Relaxed structures from a DFT study of Er on Zn's site in ZnTe (F-43m)

They can include metastable forms and reference structures, such as a clean host or a free molecule. Learned potentials proposed many of the starting structures, and made any amorphous part.

A periodic cell (ErTe27Zn26, charge -2, net moment 1 μB), relaxed in DD-RSH-CAM:
54
Lattice="9.1221 0 -9.1221 0 9.1221 -9.1221 9.1221 9.1221 0" pbc="T T T"
Zn 15.217 15.171 -18.182
Er 9.126 9.207 -17.879
Te 13.662 13.725 -16.656
Te 11.08 10.823 -16.529
Te 16.638 16.419 -16.435
Zn 15.169 12.168 -15.176
Zn 12.062 15.134 -14.977
Te 10.346 13.464 -13.907
Te 13.704 16.835 -13.899
Te 10.627 7.597 -13.622
Te 7.331 10.467 -13.594
Te 13.696 10.654 -13.577
Te 16.671 13.636 -13.582
Zn 11.967 12.23 -12.274
Zn 9.158 15.069 -12.254
Zn 15.052 15.331 -12.275
Zn 9.01 9.148 -12.163
Zn 12.227 18.14 -12.241
Zn 12.164 6.108 -12.091
Zn 15.228 9.14 -12.094
Zn 6.109 12.129 -12.084
Zn 18.222 12.139 -12.131
Te 13.526 13.758 -10.778
Te 10.596 10.611 -10.657
Te 10.609 16.674 -10.746
Te 10.625 4.557 -10.613
Te 7.551 7.54 -10.636
Te 13.712 7.604 -10.568
Te 4.536 10.591 -10.643
Te 16.635 10.755 -10.603
Te 7.607 13.682 -10.603
Zn 15.001 12.31 -9.182
Zn 9.072 6.069 -9.081
Zn 6.064 9.097 -9.114
Zn 12.1 9.103 -9.108
Zn 9.107 12.133 -9.102
Zn 12.096 15.219 -9.136
Te 7.52 4.55 -7.609
Te 4.556 7.538 -7.583
Te 10.627 7.547 -7.566
Te 7.566 10.621 -7.575
Te 13.534 10.711 -7.635
Te 10.658 13.63 -7.577
Zn 6.825 0.74 -7.248
Zn 8.606 2.309 -6.627
Zn 9.12 9.11 -6.075
Zn 3.033 3.059 -5.977
Zn 6.09 6.064 -6.03
Zn 0.07 5.912 -5.93
Zn 3.155 9.034 -5.948
Te 4.568 4.566 -4.473
Te 7.594 7.605 -4.516
Te 10.62 10.621 -4.518
Zn 3.18 3.13 -0.063

A periodic cell (ErTe27Zn26, charge -3), relaxed in DD-RSH-CAM:
54
Lattice="9.1221 0 -9.1221 0 9.1221 -9.1221 9.1221 9.1221 0" pbc="T T T"
Te 10.74 10.747 -16.714
Te 13.68 13.688 -16.691
Te 16.633 16.731 -16.709
Zn 18.178 15.257 -15.26
Zn 12.225 9.285 -15.153
Zn 15.081 12.097 -15.09
Te 10.598 7.666 -13.765
Te 7.547 10.683 -13.763
Te 16.694 13.738 -13.755
Te 10.644 13.594 -13.717
Te 13.65 16.652 -13.65
Te 13.798 10.477 -13.522
Zn 12.095 6.152 -12.2
Zn 9.087 9.193 -12.215
Zn 12.331 12.205 -12.195
Zn 15.105 15.076 -12.084
Te 16.286 11.023 -11.102
Te 10.611 4.58 -10.691
Te 7.556 7.629 -10.719
Te 13.548 7.649 -10.658
Te 4.547 10.674 -10.691
Te 10.609 10.714 -10.7
Te 7.558 13.768 -10.691
Te 10.719 16.589 -10.726
Te 13.83 13.499 -10.465
Er 17.993 9.458 -9.495
Zn 9.052 6.098 -9.168
Zn 9.071 12.22 -9.179
Zn 12.259 15.11 -9.234
Zn 12.192 3.127 -9.149
Zn 15.113 6.161 -9.138
Zn 6.056 9.133 -9.141
Zn 12.068 9.162 -9.134
Zn 6.996 1.976 -8.205
Te 7.446 4.627 -7.736
Te 10.583 7.59 -7.635
Te 4.462 7.654 -7.65
Te 13.525 10.647 -7.551
Te 7.546 10.705 -7.636
Te 10.595 13.738 -7.646
Zn 9.036 3.14 -6.239
Zn 6.031 6.14 -6.168
Zn 12.093 6.068 -6.085
Zn 15.091 9.102 -6.085
Zn 9.072 9.151 -6.148
Zn 12.069 12.211 -6.079
Te 7.558 7.622 -4.692
Te 4.512 4.612 -4.592
Te 10.605 10.629 -4.579
Zn 9.112 6.114 -3.194
Zn 6.076 3.092 -3.085
Zn 12.155 9.098 -3.066
Zn 9.094 12.21 -3.12
Zn 7.069 8.145 -2.073

A periodic cell (ErTe27Zn26, net moment 1 μB), relaxed in DD-RSH-CAM with forces of up to 0.16 eV/Å left:
54
Lattice="9.1221 0 -9.1221 0 9.1221 -9.1221 9.1221 9.1221 0" pbc="T T T"
Te 13.669 13.683 -16.703
Te 16.647 16.582 -16.665
Te 10.81 10.821 -16.545
Zn 15.197 18.191 -15.205
Te 10.635 7.593 -13.678
Te 7.584 10.618 -13.698
Te 13.681 10.658 -13.682
Te 10.649 13.699 -13.672
Te 16.716 13.696 -13.69
Te 13.682 16.721 -13.681
Zn 6.089 6.099 -12.166
Zn 12.165 6.086 -12.159
Zn 9.118 9.136 -12.165
Zn 6.073 12.14 -12.173
Zn 12.155 12.17 -12.155
Zn 9.098 15.169 -12.167
Zn 12.169 18.193 -12.157
Te 16.55 10.833 -10.829
Te 4.554 10.62 -10.654
Te 13.692 13.687 -10.661
Te 10.718 16.597 -10.687
Te 10.641 4.569 -10.636
Te 7.605 7.605 -10.645
Te 13.678 7.596 -10.629
Te 10.641 10.639 -10.643
Te 7.593 13.652 -10.65
Er 9.117 0.145 -9.12
Zn 6.024 3.083 -9.082
Zn 3.074 6.027 -9.098
Zn 9.123 6.101 -9.119
Zn 6.087 9.133 -9.127
Zn 12.16 9.135 -9.113
Zn 9.123 12.165 -9.12
Zn 6.046 15.141 -9.142
Te 7.605 4.566 -7.606
Te 4.568 7.595 -7.613
Te 10.64 7.606 -7.597
Te 7.604 10.639 -7.6
Te 13.692 10.621 -7.588
Te 10.653 13.653 -7.595
Zn 3.055 3.021 -6.068
Zn 0.033 6.041 -6.066
Zn 6.083 6.085 -6.082
Zn 12.157 6.099 -6.074
Zn 9.129 9.137 -6.075
Zn 6.089 12.169 -6.085
Zn 9.078 3.094 -6.013
Zn 3.092 9.084 -6.035
Te 4.563 4.558 -4.56
Te 7.611 7.592 -4.564
Te 10.663 10.62 -4.548
Zn 0.053 3.097 -3.107
Zn 6.031 9.085 -3.088
Zn 3.096 3.076 -0.039

A periodic cell (ErTe27Zn26, net moment 1 μB), relaxed in DD-RSH-CAM:
54
Lattice="9.1221 0 -9.1221 0 9.1221 -9.1221 9.1221 9.1221 0" pbc="T T T"
Te 13.664 13.673 -16.7
Te 16.626 16.576 -16.656
Te 10.835 10.841 -16.511
Zn 15.177 18.196 -15.206
Te 10.64 7.597 -13.69
Te 7.584 10.619 -13.71
Te 13.694 10.65 -13.672
Te 10.648 13.719 -13.651
Te 16.726 13.684 -13.688
Te 13.677 16.714 -13.678
Zn 6.096 6.091 -12.175
Zn 9.117 9.136 -12.176
Zn 12.158 12.171 -12.161
Zn 12.157 18.198 -12.166
Zn 9.101 15.2 -12.138
Te 16.573 10.805 -10.802
Te 7.606 7.605 -10.655
Te 4.557 10.628 -10.673
Te 10.638 10.641 -10.655
Te 7.585 13.657 -10.657
Te 13.697 13.681 -10.658
Te 10.722 16.619 -10.666
Te 10.651 4.57 -10.644
Te 13.679 7.591 -10.633
Er 9.123 0.128 -9.063
Zn 6.025 3.073 -9.08
Zn 3.087 6.016 -9.101
Zn 9.121 6.095 -9.129
Zn 6.079 9.134 -9.144
Zn 12.156 9.132 -9.128
Zn 9.114 12.16 -9.133
Zn 6.034 15.129 -9.14
Te 7.609 4.56 -7.61
Te 4.58 7.589 -7.616
Te 10.636 7.607 -7.607
Te 7.595 10.638 -7.611
Te 13.676 10.627 -7.595
Te 10.645 13.656 -7.606
Zn 0.027 6.042 -6.064
Zn 6.101 6.087 -6.085
Zn 12.153 6.096 -6.081
Zn 9.12 9.137 -6.086
Zn 6.092 12.168 -6.084
Zn 12.158 12.15 -6.074
Zn 9.087 3.114 -5.993
Zn 3.115 9.08 -6.033
Te 4.561 4.564 -4.578
Te 7.617 7.598 -4.558
Te 10.651 10.62 -4.552
Zn 6.075 3.026 -3.073
Zn 0.055 3.085 -3.087
Zn 3.05 6.091 -3.051
Zn 6.043 9.081 -3.078
Zn 3.096 3.066 -0.051

A periodic cell (ErTe27Zn26, atomic moments summing to 0.5 μB), relaxed in r2SCAN+rVV10 with forces of up to 0.17 eV/Å left:
54
Lattice="9.1221 0 -9.1221 0 9.1221 -9.1221 9.1221 9.1221 0" pbc="T T T"
Te 13.673 13.68 -16.703
Te 16.613 16.574 -16.62
Te 10.806 10.81 -16.543
Zn 15.172 18.225 -15.185
Te 10.64 7.596 -13.679
Te 7.592 10.636 -13.689
Te 13.685 10.642 -13.68
Te 10.65 13.698 -13.669
Te 16.727 13.678 -13.682
Te 13.684 16.724 -13.679
Zn 6.095 6.095 -12.172
Zn 9.118 9.138 -12.166
Zn 12.16 12.168 -12.163
Zn 12.179 18.223 -12.177
Te 16.598 10.768 -10.781
Te 13.695 13.674 -10.658
Te 10.732 16.61 -10.713
Te 10.644 4.565 -10.646
Te 7.605 7.601 -10.645
Te 13.678 7.6 -10.638
Te 4.562 10.636 -10.649
Te 10.641 10.642 -10.647
Te 7.595 13.673 -10.65
Er 9.118 0.054 -9.075
Zn 6.036 3.068 -9.104
Zn 9.12 6.093 -9.124
Zn 6.085 9.134 -9.129
Zn 12.158 9.135 -9.122
Zn 9.117 12.169 -9.128
Zn 12.196 15.155 -9.122
Te 7.596 4.554 -7.609
Te 4.572 7.583 -7.616
Te 10.637 7.601 -7.606
Te 7.602 10.639 -7.603
Te 13.681 10.636 -7.605
Te 10.648 13.668 -7.612
Zn 3.044 3.043 -6.088
Zn 0.032 6.037 -6.052
Zn 6.081 6.08 -6.087
Zn 12.16 6.102 -6.079
Zn 9.125 9.133 -6.082
Zn 6.089 12.17 -6.084
Zn 9.09 3.106 -6.01
Zn 3.104 9.088 -6.036
Te 4.559 4.56 -4.569
Te 7.603 7.593 -4.569
Te 10.649 10.63 -4.561
Zn 0.046 3.079 -3.087
Zn 9.099 6.061 -3.054
Zn 6.045 9.096 -3.079
Zn 6.077 3.04 -3.049
Zn 3.047 6.09 -3.044
Zn 3.092 3.081 -0.031
Zn 6.043 6.036 -0.016
